We ran LAK on Zr2Nb intermetallic [I4/mmm] and found that its volume is 22.6 Å³/atom.
When Ti3C2P [P63/mmc] is calculated with N12, the energy of formation is -1.00 eV/atom.
When lead titanium fluoride (PbTiF6) [Fm-3m] ([001] axis strained uniaxially by +1.5%) is calculated with DFT (r2SCAN) (remark: without LO-TO splitting), the top optical phonon is 626 cm-1.
We ran DFT-LDA on Re3S2SeTe3 [Cm] (external pressure of 6 GPa) and found that its density of states within about 0.2 eV of the Fermi level is 0.437 states/eV per atom.
When MoPtAl2 intermetallic [P4/mmm] is calculated with DFT-LDA, the volume is 14.2 Å³/atom.
We ran DFT (r2SCAN) on In2Al3Sb5 [I-4m2] and found that its calculated band gap is 1.11 eV.
We ran TASK on CdHg5S2Se4 [P1] and found that its calculated band gap is 0.21 eV.
We ran rVV10 on Sn2ZrSiO6 [R3] and found that its lowest optical phonon at the zone centre (negative if imaginary) is 109.0 cm⁻¹.
When Ba2ZnO2Br2 [C2/m] is calculated with hybrid DFT (HSE06), the calculated band gap is 5.24 eV.
When wurtzite boron phosphide [P63mc] ([0001] axis strained uniaxially by -1.2%) is calculated with DFT (PBEsol), the lowest optical phonon at the zone centre (negative if imaginary) is 205.8 cm⁻¹, the mean electronic relative permittivity is 9.247, the long-wavelength refractive index (mean over directions) is 3.041 and the birefringence (extraordinary less ordinary index) is 0.063. Experimentally, unstrained BP (F-43m) has a refractive index of 3.1 (at 589 nm). Experimentally, unstrained BP (zinc-blende, F-43m) has an electronic permittivity of 8.2.
We ran DFT (r2SCAN) on L12 MnNi3 [Pm-3m] ([110] axis strained uniaxially by -2%) and found that its volume is 11.1 Å³/atom. In experiments on unstrained MnNi3 (Pm-3m), the volume is 11.60 Å³/atom (diffraction).
We ran DFT (r2SCAN) on Ga2Al3BN2As4 [Cm] (remark: doubtful: the cell and its end members may not have kept one structure) and found that its energy of mixing from GaB2NAs2 and GaAl2NAs2 in the P3m1 structure is 70.99 meV/atom.
When tellurium disulfide (TeS2) [R-3m] ([11-20] axis strained uniaxially by +1.2%) is calculated with rev-vdW-DF2 (remark: without LO-TO splitting), the top optical phonon is 284 cm-1.
When barium calcium sulfide (Ba4CaS5) [I4/mmm] is calculated with DFT (r2SCAN), the hole mass (harmonic mean over directions) is 0.677 m_e.
When rubidium radium fluoride (RbRaF6) [Pm-3] (ε = +2% along [001], all other strain components zero) is calculated with DFT (r2SCAN) (remark: without LO-TO splitting), the top optical phonon is 325 cm-1.
We ran DFT (PBEsol) on Si7Ge [P-43m] and found that its volume is 20.3 Å³/atom.
When TlGaSSe [C2/m] is calculated with r²SCAN+rVV10, the shortest distance from Se to its first shell of neighbours is 2.657 Å and the longest distance from Se to its first shell of neighbours is 2.862 Å.
When In7Zn2 intermetallic [P-31m] is calculated with DFT (PBEsol), the lowest optical phonon at the zone centre (negative if imaginary) is -25.72 cm⁻¹.
When beryllium cadmium selenide (BeCdSe2) [P-4m2] (-0.5% (001) biaxial strain) is calculated with DFT (r2SCAN), the energy relative to the unstrained cell is 0.351 meV/atom and the mean in-plane stress, positive in tension is -0.406 GPa.
We ran DFT (PBEsol) on Ti2PdNi3Al2 intermetallic [P-4m2] and found that its density of states within about 0.2 eV of the Fermi level is 0.839 states/eV per atom.
When tantalum niobium sulfide (TaNb2S6) [Cm] is calculated with DFT-LDA, the density of states within about 0.4 eV of the Fermi level is 0.688 states/eV per atom and the energy of mixing from TaS2 and NbS2 in the R3m structure is -0.545 meV/atom.
When cesium lithium gallium fluoride (Cs2LiGaF6) [Fm-3m] is calculated with hybrid DFT (HSE06), the calculated smallest direct gap is 8.462 eV.
When Lu2Si2O7 [C2/m] is calculated with DD-r²SCANH, the calculated band gap is 8.26 eV. Experimentally, Lu2Si2O7 (C2/m) has an optical gap of 7.15 eV (10 K, exciton peak in synchrotron VUV luminescence excitation).
We ran DFT (r2SCAN) on RuIrCu [P4/nmm] and found that its lattice constant a is 2.695 Å, its lattice constant c is 10.88 Å, its density is 15.01 g/cm³ and its mean distance to the nearest neighbour is 2.581 Å.
We ran optB88-vdW on potassium aluminum selenide (KAlSe2) [I4/mcm] and found that its volume is 26.2 Å³/atom.
When Cs2AuBi [Cmcm] is calculated with hybrid DFT (HSE06), the energy of formation is -0.49 eV/atom.
We ran SevenNet-0 (machine-learned potential) on chalcopyrite cadmium germanium arsenide (remark: without LO-TO splitting) and found that its top optical phonon is 225 cm-1. When it is measured, the highest zone-centre phonon is 274 cm⁻¹ (at room temperature, by Raman scattering, on a slice of an ingot).
When orthorhombic tungsten trioxide [Pbcn] is calculated with hybrid DFT (HSE06), the lowest optical phonon at the zone centre (negative if imaginary) is 44.40 cm⁻¹.
We ran DFT (PBEsol) on Hf4CuGa intermetallic [I422] (cell parameters taken from Ta4CuGa) and found that its lowest optical phonon at the zone centre (negative if imaginary) is 67.54 cm⁻¹.
We ran mBEEF on In3Ga5P2As6 [R3m] (remark: doubtful: the gap is so narrow that the bands may be inverted) and found that its mean electron mass is 0.03 m_e.
When Sn3SeS5 [R3] ([11-20] axis strained uniaxially by -2.25%) is calculated with GLLB-SC, the calculated band gap is 2.16 eV.
We ran PET-MAD-S 1.6 (machine-learned potential) on Fr2LiScBr2Cl4 [I4/mmm] and found that its energy of formation is -2.29 eV/atom.